Calculated properties

crystal & symmetry & case & lab value & theory & remark & result \\
\hline
V2MoRu & Fm-3m & (110) surface, 8.5 Å film & - & DFT (LDA) & doubtful: it includes the strain energy of another functional's geometry & surface energy γ 3.22 J/m^2 \\
PtFeCo3Ni3 & #12 & - & - & revPBE & doubtful: it includes the strain energy of another functional's geometry & excess enthalpy over a mechanical mixture of Fm-3m PtFeNi6 and Fm-3m PtFeCo6 0.494 meV per atom \\
Sc2Te3 & #166 & two-dimensional (2D) nanosheet, 2 layers & - & vdW-DF-cx & - & direction-averaged hole mass m_h (harmonic mean) 0.163 m_0 \\
(100)-oriented collapsed tetragonal CaFe2As2 surface & - & 3.9 Å film & CaFe2As2 (122-type iron arsenide, I4/mmm): work function = 2.7 eV ((001) face, photoemission spectroscopy) & DFT (PBEsol) & doubtful & E_vac − E_F 4.34 eV \\
Cd3HgSTe3 & #156 & - & - & SevenNet-0 (machine-learned potential) & - & isotropic shear modulus μ (Hill approximation) 8.84 GPa; Young's modulus E in the Hill approximation 24.43 GPa; stiffness matrix element C11 45.26 GPa; stiffness matrix element C12 30.33 GPa; stiffness matrix element C13 26.77 GPa; stiffness matrix element C33 52.98 GPa \\
Al5InGa2P6As2 & #1 & - & - & PBE+D3 & - & computed VBM–CBM gap 1.52 eV \\
YSc2InN4 & #119 & neutral In vacancy defect, 32-atom cell, from the pure elements & - & DFT (PBE) & - & defect formation enthalpy ΔH_f 3.98 eV \\
Cu6BrF2I3 & #157 & - & - & HSE03 & - & computed VBM–CBM gap 0.91 eV \\